DFT results

crystal; symmetry; case; theory; remark; result; observed
MoAlB MAB phase; -; -; r²SCAN; -; volume 11.6 Å³ per atom; volume = 11.61 Å³/atom (diffraction)
Li3Mg4Ga; R-3m; -; RPBE; -; "adsorption energy of H by RPBE -0.352 eV; adsorption energy of CO by RPBE -0.23 eV; adsorption energy of H less that of CO by RPBE -0.13 eV"; -
Co₄Ga₃Ge; No. 229; -; r²SCAN; -; "root-mean-square Fermi velocity 6.04 10⁵ m/s; plasma frequency along a 4.57 eV; plasma frequency along b 4.57 eV; plasma frequency along c 4.57 eV"; -
KDyZnSe₃; No. 63; (041) slab; r²SCAN+rVV10; -; surface energy 0.50 J/m²; -
CaNi₄Ga₈; No. 139; (100) slab, no spin; r²SCAN; -; surface energy 0.99 J/m²; -
Zr₂Be₃Si; No. 69; (110) slab; r²SCAN; -; work function 4.04 eV; -
RbTbSe₂; No. 166; -; G0W0@r²SCAN; 4f levels left out; calculated band gap by G0W0 3.51 eV; -
Ba₃La₄O₉; No. 146; -; DD-RSH-CAM with spin-orbit coupling; -; calculated band gap 5.64 eV; -
Heusler ScNi₂Sn; -; -; r²SCAN+rVV10; -; volume 14.8 Å³ per atom; volume = 15.10 Å³/atom (diffraction)
Ni₃PdSi₄; No. 11; (001) slab, no spin; r²SCAN; -; surface energy 1.68 J/m²; -
Zr3B4; Immm; -; r²SCAN; -; "shear modulus 169 GPa; Young's modulus 395 GPa"; -
Ti₃Zn₂N; No. 213; (310) slab; r²SCAN+rVV10; -; work function 4.05 eV; -